Computed values

NbWS4 (P-6m2), neutral sulfur vacancy (next to 3 Nb), 24-atom supercell, referenced to the pure elements
functional: vdW-DF-cx
remark: doubtful: it includes the strain energy of another functional's geometry
formation enthalpy: 2.8 eV

TiMoS2Se2 (P3m1), neutral F interstitial, 24-atom cell, from the pure elements
functional: LDA
remark: doubtful: it includes the strain energy of another functional's geometry
formation enthalpy: -2.9 eV

FeNiZnSn (P4mm)
functional: PBE
net magnetization: 0.6 Bohr magnetons per atom

ordered Ba0.2Sr0.8 (R-3m), neutral strontium vacancy (next to 12 Sr), supercell of 35 atoms
functional: PBEsol
mean density of states in a window of roughly ±0.4 eV centred on EF: 1.421 states/eV per atom

3R-molybdenum(IV) selenide
functional: PBE+D3(BJ)
G_Hill: 40.78 GPa
Hill Young's modulus EH: 98.54 GPa
C11: 186.4 GPa
C12: 43.04 GPa
C13: 18.34 GPa
C33: 58.88 GPa

zinc-blende gallium mononitride, phosphorus substituting for nitrogen, on 1 of 27 sublattice sites
functional: PET-OMAD-S (machine-learned potential)
energy of substitution: 2.3 eV

TiMoS4 (Cm), sheet, 2 layers
functional: r²SCAN+rVV10
calculated E_gap: 0.0 eV

rhombohedral chromic chloride
functional: r²SCAN+rVV10
atomic volume: 22 A^3/atom
measured: CrCl3 (P3212): volume = 22.60 Å³/atom (diffraction)

AgNiAu2Sn2 (Cmcm)
functional: PBE
enthalpy of formation: -0.1 eV per atom

InB2N3 (R-3c), 2D form, 1 layer thick
functional: rev-vdW-DF2
energy of cleavage: 0.4 J/m²

rutile magnesium difluoride (P42/mnm), (110) face, 16.4 Å thick film
functional: LDA
remark: doubtful: it includes the strain energy of another functional's geometry
surface energy σ: 0.9 J/m²

ZrSnS2Se2 (P3m1), Fe substituting for Sn (next to 6 S), 1 in 6
functional: rev-vdW-DF2
unit cell dimension a: 3.724 Å
lattice parameter c: 23.42 Å
avg. dopant–NN distance (6 neighbors): 2.326 Å
volume change per atom: -3.268 %

ordered In0.8Al0.2As (Cm), neutral indium vacancy (site 1 of 4), 30-atom supercell, referenced to the pure elements
functional: PBE+D3
remark: doubtful: it includes the strain energy of another functional's geometry
formation enthalpy: 3.0 eV

Mg3P2 (Pn-3m), (111) surface, 3.5 Å film
functional: PBE+D3
E_vac − E_VBM: 3.9 eV

R8 elemental tin (R-3), (11-20) face, H-capped slab of thickness 7.0 Å
functional: r²SCAN
electron affinity χ: 3.9 eV

mitrofanovite Pt3Te4 (R-3m), neutral Te vacancy (site 1 of 2), 28-atom cell
functional: PBE
mean density of states in a window of roughly ±0.4 eV centred on EF: 0.391 states/eV per atom